Simulation summary

Formula, Space group, System, Method, Remark, Result, lab value
CGePb2, R3m, -, DFT (PBE), without LO-TO splitting, maximum zone-center phonon frequency (no LO-TO splitting) 422 1/cm, -
InO3Sc, R32, biaxially strained by +3% in the (0001) plane, HSE06 hybrid DFT, -, theoretical band-gap energy 4.07 eV, -
rock-salt silver(I) chloride, Fm-3m, -, GFN1-xTB (tight binding), -, atomic volume 21.7 Å3/atom, volume = 21.33 Å³/atom (diffraction)
3C-SiC, F-43m, at 12 GPa, AM05, -, "H − H(P63mc, form 1) 0.400 meV atom⁻¹", -
ordered GaP0.4As0.4Sb0.2, I-4m2, -, PET-OMAD-S+D3(BJ) (machine-learned potential), -, atomic volume 22.0 Å3/atom, -
ordered BaHf0.5Ti0.5Se3, P-3m1, -, DFT (PBEsol), -, cell length a 7.016 angstrom; c-axis lattice parameter 6.090 angstrom; density 6.235 g cm⁻³; nearest-neighbor distance averaged over all atoms 2.760 angstrom; shortest center-to-vertex distance in the Ba coordination polyhedron 3.509 angstrom; d_max from Ba to its first coordination shell 3.689 angstrom, -
zinc-blende cadmium(II) sulfide, -, biaxially strained by +0.75% in the (111) plane, DFT (PBEsol), doubtful, static dielectric constant κ 10.1, "unstrained CdS (hexagonal, P63mc): static permittivity = 8.9 (single crystal)"
Al3As2In3Sb4, P3m1, -, r2SCAN meta-GGA, -, formation energy per atom -0.31 eV atom⁻¹, -
As4CZr4, I4/mmm, biaxially strained by -3.6% in the (001) plane, PET-OMat-S (machine-learned potential), -, strain energy 30.82 meV atom⁻¹; average in-plane stress (tensile positive) -5.489 GPa, -
PbZnSeTe, R3m, -, DFT-LDA, -, atomic volume 30.3 Å3/atom, -
FeNbO6Pb2, P4/mmm, biaxially strained by -1% in the (100) plane, SevenNet-0 (machine-learned potential), -, strain energy 2.255 meV atom⁻¹; average in-plane stress (tensile positive) -2.748 GPa, -
In (indium metal), I-43d, "-3% (001) biaxial strain, out-of-plane dimension fixed", r2SCAN meta-GGA, -, nearest-neighbor distance averaged over all atoms 3.112 angstrom; shortest center-to-vertex distance in the In coordination polyhedron 3.112 angstrom; d_max from In to its first coordination shell 3.157 angstrom, -
HfMgO6SrTi, F-43m, -, r2SCAN meta-GGA, -, formation energy per atom -3.22 eV atom⁻¹, -
cubic perovskite GeO3Ti, -, -, DFT (PBEsol), -, wavenumber of the lowest-lying optical phonon at the Brillouin zone centre (negative if imaginary) -238.6 1/cm; mean high-frequency relative permittivity 9.736; zero-frequency electronic refractive index (directional average) 3.120; signed birefringence (n_ε − n_ω) 0.000, -
CsNiO4S, Pnma, -, PBE+U, -, atomic volume 19.2 Å3/atom, -
ReSe2Te2W, P-6m2, -, PBE+D3(BJ), -, formation energy per atom -0.07 eV atom⁻¹, -